Simulation summary

Calculations on NbCuO3 [C2/m, No. 12] with r2SCAN yield a V/N of 14 Å3/atom. When NbCuO3 (C2/m) is measured, the volume is 13.54 Å³/atom (diffraction).
Calculations on Rh2Li3NaO6 [C2/m, No. 12] with r2SCAN yield a V/N of 10 Å3/atom.
Calculations on the (100) face of Ga3Pt2Li2Si [P-4m2, No. 115] with r2SCAN yield an E_surf of 0.7 J/m2.
Calculations on Y4Cd3F18 [I-43m] with r2SCAN yield a compression modulus of 92 GPa.
Calculations on YTbSb2 [P4/mmm, No. 123] with r²SCAN+rVV10 yield a V/N of 30 Å3/atom.
With HSE06+D3, we obtain for AlGa3Li4Cs8As8 [C2, No. 5] an enthalpy of formation of -0.7 eV/atom.
With r2SCAN, we obtain for the (20-21) surface of KGd2H2Se2 [P63/mmc] an E_surf of 0.6 J/m2.
Calculations on CsLaO2 [R-3m] with r²SCAN+rVV10 yield a ρ_calc of 6.04 g/cm^3, a decomposition energy ΔE_d (compound minus competing phases) of 5 meV/atom and a crystal binding energy relative to isolated atoms of 5.54 eV/atom.